formula & symmetry & case & method & remark & result & experimental value \\
\hline
Sn3Ge5 & P-43m & - & DFT-LDA & - & D(EF) 0.034 states/eV per atom & - \\
chalcopyrite silver indium sulfide & - & (110)-plane biaxial strain: +1% & DFT (PBEsol) & - & unit-cell parameter a 5.798 Å; c 11.44 Å; density 4.954 g/cm³; nearest-neighbor distance averaged over all atoms 2.490 Å; minimum distance from S to its nearest neighbors 2.481 Å; largest S–ligand distance in the first coordination shell 2.518 Å & unstrained AgInS2 (chalcopyrite, I-42d): a = 5.828, c = 11.19 Å (298 K, low-temperature form), density = 5 g/cm³ (X-ray) \\
fluorite-type CoSi2 & Fm-3m & at 6 GPa & SCAN & - & average DOS within approximately ±0.2 eV of the Fermi level 0.308 states/eV per atom; avg. Fermi velocity vF 8.153 10⁵ m/s & - \\
Cr2MoO9 & Cmmm, #65 & - & PET-OMat-S (machine-learned potential) & without LO-TO splitting & ω_max(Γ) 678 cm^-1 & - \\
ordered CoSi0.25Ge0.75 & R3, #146 & (0001)-plane biaxial strain: -1% & MACE-MPA-0 (machine-learned potential) & - & cell volume per atom 11.8 Å3/atom & - \\
SrCaTi2O6 & P4/mmm, #123 & - & DFT (PBEsol) & - & Voigt–Reuss–Hill shear modulus 112.6 GPa; Hill-averaged Young's modulus 281.5 GPa; elastic modulus C11 356.0 GPa; elastic modulus C12 105.7 GPa; elastic modulus C13 102.4 GPa & - \\
Pt3TeSSe4 & - & 2D form & SCAN & - & computed bandgap 1.29 eV & - \\
Ga4PAs2Sb & Pmm2, #25 & - & vdW-DF & - & computed bandgap 0.00 eV & - \\
NaSc2CuO4 & C2/m, #12 & - & WC & - & cell volume per atom 11.9 Å3/atom & - \\
IrRh2Sn & I4/mmm, #139 & - & MACE-MPA-0 (machine-learned potential) & - & cell volume per atom 15.4 Å3/atom & - \\
LaBrCl2 & Pm, #6 & - & DFT (PBEsol) & - & unit-cell parameter a 7.496 Å; lattice parameter b 4.354 Å; c 7.587 Å; density 4.431 g/cm³; nearest-neighbor distance averaged over all atoms 2.950 Å; cell angle beta (conventional cell) 118.7 degrees & - \\
CdZn2S3 & P3m1 & -3.6% uniaxial strain along [1-100], other dimensions held & TPSS & - & mh* (harmonic average over directions) 0.548 mₑ; strain energy 13.06 meV per atom; axial stress under uniaxial loading (tensile positive) -3.640 GPa & - \\
ZrSiC2 & R3m & - & DFT (PBEsol) & - & heat of formation 0.03 eV per atom & - \\
In2GaAlO6 & P-6m2, #187 & - & DFT (PBE) & - & unit-cell parameter a 3.329 Å; c 12.12 Å; density 6.028 g/cm³; nearest-neighbor distance averaged over all atoms 1.985 Å; minimum distance from In to its nearest neighbors 2.207 Å; largest In–ligand distance in the first coordination shell 2.208 Å & - \\
antiperovskite Cr3GaN & Pm-3m, #221 & - & r2SCAN meta-GGA & - & heat of formation -0.11 eV per atom & - \\
ordered Hg1.5Cd1.5Sb2 & P-42m, #111 & 6 GPa & DFT (PBEsol) & - & computed bandgap 0.00 eV & - \\
t-zirconia & - & -0.8% [100] uniaxial strain & rigid-ion Morse (force field) & - & cell volume per atom 11.0 Å3/atom & unstrained ZrO2 (P42/nmc): volume = 11.13 Å³/atom (diffraction) \\
Bi2Sb2Se3Te3 & Cm, #8 & 1.5 GPa & PBE+D3(BJ) & - & cell volume per atom 28.9 Å3/atom & - \\
In2Ga3B3N8 & Pm, #6 & - & DFT-LDA & doubtful: it includes the strain energy of another functional's geometry & heat of formation -0.49 eV per atom & - \\
Mg2TiSiO6 & R3, #146 & +3% [0001] uniaxial strain & PBE0 & - & computed bandgap 5.88 eV & - \\
Rb6ClBr5 & C2/m, #12 & (100)-plane biaxial strain: -1% & MACE-MPA-0 (machine-learned potential) & - & cell volume per atom 35.5 Å3/atom & - \\
hexagonal close-packed nickel & - & - & DFT-LDA & doubtful & avg. Fermi velocity vF 1.903 10⁵ m/s & - \\
ScAlN2 & R-3m & - & HSE06 hybrid DFT & - & computed bandgap 1.92 eV & - \\
AuCuSn8 & C222, #21 & +0.5% [010] uniaxial strain & PBE+D3(BJ) & - & average DOS within approximately ±0.2 eV of the Fermi level 0.433 states/eV per atom; strain energy 0.076 meV per atom; axial stress under uniaxial loading (tensile positive) 0.267 GPa & - \\
cubic BaZrO3 & Pm-3m & -1% biaxial strain in the (111) plane & rigid-ion Morse (force field) & - & cell volume per atom 14.6 Å3/atom & unstrained BaZrO3 (Pm-3m): volume = 14.73 Å³/atom (diffraction) \\
CaGaGeH & P3m1, #156 & - & r2SCAN meta-GGA & - & mh* (harmonic average over directions) 0.268 mₑ & - \\
ordered Cd0.5Zn0.5Te & P3m1, #156 & - & r²SCAN0 & - & computed Eg^dir 2.489 eV & - \\
ordered Ga0.5Al0.5As & P-4m2, #115 & (001)-plane biaxial strain: -4.5% & DFT (PBEsol) & - & strain energy 35.84 meV per atom; average of the two in-plane principal stresses (tension taken as positive) -5.862 GPa & - \\
Au2Cu2In3Sn & Pmm2, #25 & (001)-plane biaxial strain: +0.5% & DFT (PBE) & - & unit-cell parameter a 3.735 Å; lattice parameter b 4.235 Å; c 10.32 Å; density 10.01 g/cm³; nearest-neighbor distance averaged over all atoms 2.742 Å; minimum distance from Cu to its nearest neighbors 2.575 Å & - \\
Ti3MoRuCo & P4mm, #99 & - & MACE-MPA-0 (machine-learned potential) & without LO-TO splitting & ω_max(Γ) 293 cm^-1 & - \\
ordered MoS0.25Se1.75 & Cm, #8 & 4 GPa & PBE0@PBE & - & computed Eg^dir 2.188 eV & - \\
ordered MgS0.5Te0.5 & P4/mmm, #123 & 4 GPa & r2SCAN meta-GGA & - & unit-cell parameter a 3.906 Å; c 5.482 Å; density 4.136 g/cm³; nearest-neighbor distance averaged over all atoms 2.741 Å; minimum distance from Te to its nearest neighbors 2.741 Å; largest Te–ligand distance in the first coordination shell 2.762 Å & - \\